Pt3W (space group I4/mmm), -1.5% (001) biaxial strain
functional: r²SCAN
mean atomic volume: 15.0 Å^3/atom

γ-HMnO2 (space group P21/c)
functional: PBEsol
mean atomic volume: 8.1 Å^3/atom
lab value: volume = 8.45 Å³/atom (diffraction)

BiS4SbSn (space group I-4m2), at p = 2 GPa
functional: optB88-vdW
mean atomic volume: 25.7 Å^3/atom

ordered Ga0.5Al0.5P0.25Sb0.75 (space group Pm)
functional: PBE
mean atomic volume: 28.0 Å^3/atom

HfVO4 (space group P-4m2)
functional: LDA+U
mean atomic volume: 9.7 Å^3/atom

NbO (space group Pm-3m), +2% (001) biaxial strain
functional: r²SCAN
mean atomic volume: 12.9 Å^3/atom
lab value: unstrained NbO (Pm-3m): volume = 12.44 Å³/atom (diffraction)

AlAsGaN (space group Pmc21)
functional: PET-OMat-S (machine-learned potential)
mean atomic volume: 16.6 Å^3/atom

ordered CdSe0.25Te0.75 (space group Pmm2)
functional: PBEsol
mean atomic volume: 32.6 Å^3/atom

GeLi2MoS6 (space group R3)
functional: PBEsol
mean atomic volume: 18.7 Å^3/atom

ordered Si0.5Ge0.5 (space group I-4m2)
functional: PBE
mean atomic volume: 17.4 Å^3/atom

B2AlP2As (space group P3m1)
functional: MACE-MPA-0 (machine-learned potential)
mean atomic volume: 15.2 Å^3/atom

Ba3HfO9Ti2 (space group Cm), -1.5% (001) biaxial strain
functional: MACE-MPA-0 (machine-learned potential)
mean atomic volume: 13.5 Å^3/atom

ordered Si0.625Ge0.375 (space group P-43m), at p = 0.5 GPa
functional: PET-MAD-S 1.6 (machine-learned potential)
mean atomic volume: 20.9 Å^3/atom

I2Te (space group P42/mnm)
functional: SevenNet-0+D3(BJ) (machine-learned potential)
remark: doubtful: it relaxed to a cell whose proportions differ from the given one's by over 8%
mean atomic volume: 39.9 Å^3/atom

ordered Si0.5Sn0.5 (space group P63mc)
functional: PBE
mean atomic volume: 27.9 Å^3/atom

PdSi (space group I-4m2)
functional: MACE-MPA-0 (machine-learned potential)
mean atomic volume: 15.5 Å^3/atom
lab value: PdSi (Pnma): volume = 14.65 Å³/atom (diffraction)

O7TaY3 (space group Cmme)
functional: MACE-MPA-0 (machine-learned potential)
mean atomic volume: 13.3 Å^3/atom
lab value: O7TaY3 (C2221): volume = 13.17 Å³/atom (diffraction)

Pb2HfTiO6 (space group P4mm)
functional: MACE-MPA-0+D3(BJ) (machine-learned potential)
mean atomic volume: 13.6 Å^3/atom

Ga3LuO6 (space group Cm), +2.4% (010) biaxial strain
functional: PBE
mean atomic volume: 12.5 Å^3/atom

HfPtS2Se2 (space group Pm)
functional: LDA
mean atomic volume: 20.3 Å^3/atom

AsMoSi (space group P4/nmm)
functional: PET-OMAD-S (machine-learned potential)
mean atomic volume: 15.1 Å^3/atom

ordered Mg0.125Zn0.875O (space group Pm), -0.5% [001] uniaxial strain
functional: PBE
mean atomic volume: 12.3 Å^3/atom

TaWMo2Se8 (space group Pmm2)
functional: GFN1-xTB (tight binding)
mean atomic volume: 19.1 Å^3/atom

C3Ni7Zn5 (space group Pmma)
functional: PBE
mean atomic volume: 10.8 Å^3/atom